DFT results

| Formula | Space group | System | Functional | Remark | Calculated band-gap energy [eV] | measured |
|---|---|---|---|---|---|---|
| rhombohedral MoS2 | - | two-dimensional structure, thickness of 3 layers | HSE06@PBE | - | 1.51 | - |
| BSb | F-43m | (110) surface, 9.2 Å film | DFT-PBEsol | doubtful: the gap is so narrow that the bands may be crossed or inverted | 0.05 | - |
| Mn2AuAl(110) slab | Pmmm | 6.7-Å-thick slab | DFT-PBE | - | 0.00 | - |
| BiTaS2Se2 | Cm | two-dimensional structure, thickness of 2 layers | PBE+D3(BJ) | - | 0.00 | - |
| ordered Hf0.5Zr0.5C(010) slab | Pmmn | 4.6-Å-thick slab | DFT-PBE | - | 0.00 | - |
| Ca3Ag3AsP2 | P-62m | - | DFT-PBEsol | - | 0.00 | - |
| ordered In0.5Ga0.5As0.75Sb0.25(11-20) slab | R3m | 4.2-Å-thick slab | DFT-PBEsol | - | 1.36 | - |
| Cs2Te | Pnma | - | DFT-PBEsol | - | 1.81 | band gap 3.3 eV |
| ordered HfSn0.25Ge0.25Si0.5O4 | P-4m2 | - | HSE06@PBE | - | 5.34 | - |
| RuCoSi4 | C2/m | (110) surface, 10.7 Å film | DFT-r2SCAN | - | 0.00 | - |
| AlSb | F-43m | (110) surface, 13.2 Å film | HSE06@PBE | - | 1.26 | bulk AlSb (zincblende, F-43m): band gap 1.62 eV |
| BN | Fmm2 | - | HSE06@PBE | - | 4.64 | BN (phase not stated): band gap 5.8 eV (298 K) |
| TiCoNiAl | P4mm | - | DFT-r2SCAN | - | 0.00 | - |
| Pb4TeS2Se | Pmmm | - | DFT-r2SCAN | - | 0.44 | - |
| Bi2Te3 | R-3m | two-dimensional structure, 1-layer | DFT-HSE06 | - | 1.51 | Bi2Te3 (rhombohedral tetradymite, R-3m): band gap 0.14 eV (film, 10 layers, 300 K, ARPES) |
| ordered CdS0.5Se0.5(11-20) slab | R3m | 8.6-Å-thick slab | DFT (LDA) | - | 1.32 | - |
| CrSiTe3 | R-3 | two-dimensional structure, 1-layer | DFT (LDA) | - | 0.38 | bulk CrSiTe3 (layered rhombohedral R-3): band gap 0.4 eV (single crystal, 300 K, UV-visible absorption) |
| β-Si3N4 | P6_3/m | - | PBE0@PBE | - | 6.48 | Si3N4 (amorphous): band gap 5.0 eV (stoichiometric) |
| Ba2SrSn3O9 | P-3m1 | - | HSE06@PBE | - | 2.33 | - |
| BAlAsSb(11-20) slab | P3m1 | 7.5-Å-thick slab | DFT-PBEsol | - | 0.22 | - |
| SrAl4 | I4/mmm | (100) surface, 6.7 Å film | DFT-PBE | - | 0.00 | - |
| anti-NiAs-type RhB(10-10) slab | - | 8.7-Å-thick slab | DFT-r2SCAN | - | 0.00 | - |
| FeSbAs(100) slab | Pmn2_1 | 4.6-Å-thick slab | PBEsol+U | doubtful | 0.00 | - |
| SrCaSn(010) slab | Pnma | 7.7-Å-thick slab | DFT-PBE | - | 0.00 | - |